| crystal | space group | case | functional | result | measured |
|---|---|---|---|---|---|
| Mg2Ni3O8 | R3m | treated as non-magnetic | r2SCAN+U | E_form -1.40 eV atom⁻¹ | - |
| Li4Fe5MoO10 | P-1 | - | r2SCAN+U | E_form -1.84 eV atom⁻¹ | - |
| rocksalt LiBr | - | - | r2SCAN0 | volume per atom 20.4 Å3/atom | volume 20.81 Å³/atom (diffraction) |
| NiMnF4 | Cmmm | - | PBE | volume per atom 12.4 Å3/atom | - |
| AlGeSe | P6_3mc | - | r2SCAN+rVV10 | E_form -0.57 eV atom⁻¹ | - |
| Cs2TlAgF6 | Fm-3m | - | r2SCAN+rVV10 | calculated E_gap 1.06 eV | - |
| LuPaIr2 | Pmmn | - | r2SCAN | net spin moment 0.00 μ_B/atom | - |
| KBaRuH7 | P-42_1m | - | r2SCAN | net spin moment 0.00 μ_B/atom | - |
| MnInOF3 | Amm2 | - | r2SCAN+U | largest atom-resolved magnetic moment 4.14 Bohr magnetons; volume magnetization μ0M 0.00 T; ferromagnetic stabilization energy relative to the lowest competing magnetic order -2 meV per magnetic atom | - |
| Rb2CuVS4 | Fddd | - | r2SCAN+rVV10 | energy to release solid elemental sulfur 1.31 eV per S atom; first-step mass loss due to S release 7.3 % | - |
| K2Li2Ge | P-3m1 | - | r2SCAN | E_form -0.16 eV atom⁻¹ | - |
| La2Tc3O9 | P-3m1 | - | r2SCAN | volume per atom 13.0 Å3/atom | - |
| IrSeI | F-43m | - | r2SCAN+D4 | calculated E_gap 1.30 eV | - |
| Nb2Mo2O11 | C2 | - | HSE06 | calculated direct band gap 3.57 eV | - |
| GdAuGe | P63mc | - | r2SCAN | negative of the reaction energy for O2 uptake 9.01 eV per molecule; O2 uptake by weight in the first reaction step 3.7 % | - |
| Sc2MnIr5B2 | P4/mbm | - | r2SCAN | E_form -0.86 eV atom⁻¹ | - |